First-principles data

Within vdW-DF, In2Ga3AlAs6 (Cm) is found to have a computed energy band gap of 0.33 eV.
An ultrathin sheet of Sb2Se3 (Pnma) (2-layer) was studied in HSE06@PBE, where its computed energy band gap equals 1.20 eV. In the lab, bulk Sb2Se3 (Pnma) shows a band gap of 1.2 eV (300 K).
An ultrathin sheet of ordered Zr1.5Ti0.5Te2P was studied in DFT-LDA, where its computed energy band gap equals 0.00 eV.
HfZr2TiNbN5 (Imm2) was studied in r2SCAN meta-GGA, where its computed energy band gap equals 0.00 eV.
Within PBE0@PBE, Ge2SSe (Pmc21) is found to have a computed energy band gap of 2.15 eV. Measurements on Ge2SSe (alloy, Pnma) find a band gap of 1.28 eV (optical absorption).
Within rSCAN, the (110) facet of ordered W0.5Mo0.5Si2 (Cmme) (3.9-Å-thick slab) is found to have a computed energy band gap of 0.00 eV.
Cs3KAg2Bi2 (Pm) was studied in HSE06@PBE, where its computed energy band gap equals 1.22 eV.
The (001) facet of baddeleyite-type TaNO (7.7-Å-thick slab) was studied in DFT (PBE), where its computed energy band gap equals 1.91 eV. Experiment gives bulk TaNO (P21/c) a band gap of 2.5 eV (approximate value).